Simulation summary

We ran DFT (r2SCAN) on HoKO2 (R-3m, no. 166) (remark: 4f levels left out) and found that its calculated minimum direct band gap is 4.78 eV.
When PdBaP2O7 (P-1, no. 2) is calculated with hybrid DFT (HSE06), the calculated minimum direct band gap is 3.61 eV and the calculated SOC-corrected band gap is 3.55 eV.
We ran hybrid DFT (HSE06) on BaCu2GeS4 (P3121) and found that its calculated minimum direct band gap is 2.49 eV, its calculated SOC-corrected band gap is 2.46 eV, its crystallographic density Dx is 4.40 g/cm3 and its energy relative to competing phases is -27 meV atom⁻¹. In experiments on it, the band gap is 2.49 eV (UV-vis diffuse reflectance) and the band gap is 2.47 eV (powder). In experiments on BaCu2GeS4 (trigonal), the density is 4.32 g/cm³ (experimental density).
We ran hybrid DFT (HSE06) on beta-TaBiO4 and found that its calculated minimum direct band gap is 4.12 eV. As measured, it has a band gap of 2.77 eV (powder, UV-visible diffuse reflectance).
We ran hybrid DFT (HSE06) on ZnSr2N2 (I4/mmm, no. 139) and found that its calculated minimum direct band gap is 1.68 eV and its calculated SOC-corrected band gap is 1.65 eV.
When NiSr2TeO6 (P-1, no. 2) is calculated with hybrid DFT (HSE06), the calculated minimum direct band gap is 3.98 eV, the crystallographic density Dx is 6.14 g/cm3 and the energy relative to competing phases is -26 meV atom⁻¹. Experiment gives NiSr2TeO6 (C2/m) a band gap of 3.71 eV (powder, 298 K, diffuse reflectance). Experiment gives NiSr2TeO6 (monoclinic distorted perovskite, C2/m) a density of 6.15 g/cm³ (X-ray density, X-ray diffraction).
When CuNbO3 (C2/m) is calculated with hybrid DFT (HSE06), the calculated minimum direct band gap is 2.28 eV and the calculated SOC-corrected band gap is 2.24 eV. Measurements on it find a smallest direct gap of 2.09 eV (powder, diffuse reflectance) and a band gap of 2.0 eV.
We ran hybrid DFT (HSE06) on LiAlSe2 (I-42d) and found that its calculated minimum direct band gap is 3.97 eV. When LiAlSe2 (Pna21) is measured, the band gap is 3.6 eV (powder, optical band gap).
When LiNiMnO4 (Imma) is calculated with hybrid DFT (HSE06), the calculated minimum direct band gap is 2.55 eV, the crystallographic density Dx is 4.64 g/cm3 and the energy relative to competing phases is 32 meV atom⁻¹.
We ran hybrid DFT (HSE06) on Ca3Al2O6 (R-3m) and found that its calculated minimum direct band gap is 4.76 eV.
We ran hybrid DFT (HSE06) on BiLuO3 (R3c, no. 161) and found that its calculated minimum direct band gap is 4.64 eV, its calculated SOC-corrected band gap is 4.08 eV, its crystallographic density Dx is 9.11 g/cm3 and its energy relative to competing phases is 45 meV atom⁻¹.
When ZnCd2Se2S (Cmc21, no. 36) is calculated with hybrid DFT (HSE06), the calculated minimum direct band gap is 2.02 eV and the calculated SOC-corrected band gap is 1.94 eV.